crystal; space group; system; theory; result; lab value
cobalt(II) tantalate; P4_2/mnm, tetragonal; -; r²SCAN; volume 11.4 Å3/atom; volume 11.43 Å³/atom (diffraction)
CaMnO2; R-3m, rhombohedral; temperature: 300; Boltzmann equation in PET-OMat, on a structure that the potential relaxed and DFT didn't; "average κ_L at 300 K (MLIP, BTE) 7.77 W/(m K); lattice thermal conductivity along the most conductive direction at 300 K from the Boltzmann transport equation with a machine-learned potential 8.47 W/(m K); lattice thermal conductivity along the least conductive direction at 300 K (BTE, machine-learned potential) 6.38 W/(m K); MLIP-based Boltzmann-transport lattice thermal conductivity anisotropy (highest/lowest direction) at 300 K 1.33; average isotopically pure lattice thermal conductivity at 300 K (BTE, machine-learning potential) 7.82 W/(m K); mean relative phonon linewidth at 300 K (BTE, machine-learning potential) 3.79 %"; -
Sr2CoO3(001) slab; Immm, orthorhombic; -; r2SCAN+rVV10; γ_surf 0.81 J m⁻²; -
A15 Nb3Ir(111) slab; -; -; r²SCAN; WF 3.81 eV; -
Rb2SiP2; Ibam; -; r2SCAN+rVV10; E_f -0.61 eV atom⁻¹; -
Ti5Ge3; P6_3/mcm, hexagonal; -; r²SCAN; "electrical resistivity of a square nanowire 8 nm wide at 300 K (r2SCAN, with any SOC correction) 46.1 uOhm cm; Drude relaxation time at 300 K (r2SCAN, with any spin-orbit correction) 15.3 fs; Ziman resistivity ρ_e-ph at T = 77 K (r²SCAN plus SOC correction, if any) 6.84 uOhm cm; plasma frequency (r2SCAN, with any SOC correction) 2.38 eV; (1/ρ)(dρ/dT) of the phonon-limited resistivity at 300 K in r2SCAN with any SOC correction 0.381 % per K; ρ_max/ρ_min over crystal directions 2.02"; -
Pr2PdGa7; P-4m2, tetragonal; -; PBEsol, from the Fermi surface; average plasma frequency 3.62 eV; -
lead metastannate; R-3, rhombohedral; -; phonons at Γ and the response to a field (r2SCAN+rVV10); "low-frequency dielectric constant used as input to AMSET 11.4; effective POP energy 53 meV"; -
Ag3F8; P21/c; temperature: 300, mass of: F, mass: 107.9; Boltzmann equation in r2SCAN+U, with F's mass set to 107.9; "average phonon linewidth-to-frequency ratio at 300 K from the r2SCAN+U Boltzmann transport equation with the mass of one element modified 3.49 %; relative coherence contribution to the lattice thermal conductivity at 300 K (BTE, r2SCAN+U, mass of one element modified) 24.66 %; τ_4ph⁻¹/τ_tot⁻¹ of heat-carrying modes (300 K, BTE, r²SCAN+U, modified mass for one element) 20.1 %; Λ_50 at 300 K (phonon BTE, r2SCAN+U, mass of one element changed) 4.3 nm"; -
Y3Pd3Sb4; I-43d, cubic; -; r2SCAN+rVV10; E_f -1.03 eV atom⁻¹; -
CaNi4P2; P42/mnm; (211) surface, no spin; r²SCAN; WF 3.88 eV; -
MgTeO4; P2/c, monoclinic; temperature: 900, bands: hse06, carriers: holes, doping: 19; strained cells' levels (r2SCAN, without spin-orbit coupling); hole deformation potential 1.1 eV; -
Bi2Ge3O9; P63/m; -; HSE06+D3; E_f -1.57 eV atom⁻¹; -
LiRuO2; C2/m, monoclinic; -; r2SCAN with the gap of HSE06, with independent particles; "thin-film extinction coefficient (k) at λ = 248 nm 0.34; film refractive index at 248 nm 2.13"; -
Cd2TeS; R3m, rhombohedral; -; r2SCAN+rVV10; "density 5.40 g/cm^3; energy above the convex hull of competing phases 52 meV per atom; atomisation energy per atom 2.66 eV atom⁻¹"; -
Sc2Cu2In; P4/mbm, tetragonal; -; Meep, on r2SCAN; "wire-grid polarisation extinction ratio for 365 nm light 21.4 dB; wire-grid transmittance T at λ = 365 nm 65 %"; -
zinc diazide; C2, monoclinic; -; HSE; "calculated E_g (direct) 5.30 eV; density 2.36 g/cm^3; energy above the convex hull of competing phases 483 meV per atom"; -
MoAl5(01-12) slab; R-3c, rhombohedral; -; r²SCAN; γ_surf 1.41 J m⁻²; -
pseudowollastonite-type strontium metasilicate; -; -; r2SCAN+rVV10; B_0 83 GPa; SrSiO3 (Pm-3m): bulk modulus 211 GPa (diamond-anvil cell P-V data)
Aurivillius-phase SrBi2Ta2O9; Cmc21; (110) surface; r²SCAN; γ_surf 1.08 J m⁻²; -
Sc5Pd2; C2/c, monoclinic; -; r²SCAN; "density 4.76 g/cm^3; energy above the convex hull of competing phases 60 meV per atom; atomisation energy per atom 4.56 eV atom⁻¹; DOS at the Fermi level 1.30 per eV per atom"; -
Cd4ZnS5; R3m, rhombohedral; -; TASK; calculated direct–fundamental bandgap difference (TASK) 0.00 eV; -
Sr5Nb4O15(0001) slab; P-3c1, trigonal; -; r²SCAN; γ_surf 0.78 J m⁻²; -
Zn2GeS4; I-4, tetragonal; -; HSE; calculated E_g (direct) 3.10 eV; -
Hf2ZnC(001) slab; Cmcm, orthorhombic; -; r²SCAN; γ_surf 1.85 J m⁻²; -
Cu2HgSiTe2Se2; Fmm2, orthorhombic; -; r²SCAN; "density 6.32 g/cm^3; atomisation energy per atom 3.05 eV atom⁻¹"; -
TlFeF6; R-3, rhombohedral; -; HSE; calculated band-gap energy 4.27 eV; -
magnesium monoxide; Fm-3m, cubic; temperature: 300; Boltzmann equation in PET-OMat, on a structure that the potential relaxed and DFT didn't; "average κ_L at 300 K (MLIP, BTE) 44.60 W/(m K); lattice thermal conductivity along the most conductive direction at 300 K from the Boltzmann transport equation with a machine-learned potential 44.60 W/(m K); lattice thermal conductivity along the least conductive direction at 300 K (BTE, machine-learned potential) 44.60 W/(m K); MLIP-based Boltzmann-transport lattice thermal conductivity anisotropy (highest/lowest direction) at 300 K 1.00; average isotopically pure lattice thermal conductivity at 300 K (BTE, machine-learning potential) 49.27 W/(m K); mean relative phonon linewidth at 300 K (BTE, machine-learning potential) 0.94 %"; thermal conductivity 52 W/(m K) (300 K, handbook value)
zinc-blende indium monoarsenide; -; -; r2SCAN+rVV10 with the gap of HSE06, with independent particles; "thin-film extinction coefficient (k) at λ = 193 nm 2.65; film refractive index at 193 nm 1.49"; -
Ag2CdSnTe3S; Cm; -; HSE; E_f -0.34 eV atom⁻¹; -
SmPdSb2(102) slab; P4/nmm, tetragonal; -; r²SCAN; γ_surf 0.78 J m⁻²; -
Gd4AsSe3; I4/mmm; -; r²SCAN; "density 7.85 g/cm^3; energy above the convex hull of competing phases 1 meV per atom; atomisation energy per atom 5.32 eV atom⁻¹; DOS at the Fermi level 0.44 per eV per atom"; -